Calculated properties

A-type dicerium trioxide by PBE0 -> E_form -3.59 eV per atom; vs expt.: formation enthalpy -434.9 kcal/mol (298 K)
Ca2MgSi2O7 [P-421m] by r²SCAN+D4 -> E_form -3.26 eV per atom; vs expt.: formation enthalpy -3877.2 kJ/mol (akermanite, 298 K)
Ta2Ba3Se9 [P2_1/c] by PBE+D3 -> E_form -1.30 eV per atom
In2Na2GeSe6 [Cc] by revPBE -> E_form -0.69 eV per atom
monoclinic cadmium metasilicate by DFT-LDA -> E_form -2.41 eV per atom; vs expt.: formation enthalpy -1189 kJ/mol, or -2.465 eV/atom (monoclinic, 298 K)
wurtzite-stannite copper cadmium germanium sulfide [Pmn2_1] by optB88-vdW -> E_form -0.46 eV per atom
dreyerite (bismuth vanadium tetraoxide) by r²SCAN -> E_form -2.12 eV per atom
hexagonal Mn5Si3 by vdW-DF-cx -> E_form -0.38 eV per atom; vs expt.: formation enthalpy -231 kJ/mol (298 K)
K2S [Fm-3m] by rev-vdW-DF2 -> E_form -1.15 eV per atom; vs expt.: formation enthalpy -1.403 eV/atom (298 K, fluorine bomb calorimetry)
tetragonal CsAuCl3 perovskite [I4/mmm] by r²SCAN, corrected for spin-orbit coupling -> E_form -1.27 eV per atom
CrB-type nickel monoboride by RPBE -> E_form -0.23 eV per atom; vs expt.: formation enthalpy -46.4 kJ/mol (orthorhombic, 298 K)
protonated trititanate [C2/m] by GGA-PBEsol -> E_form -2.56 eV per atom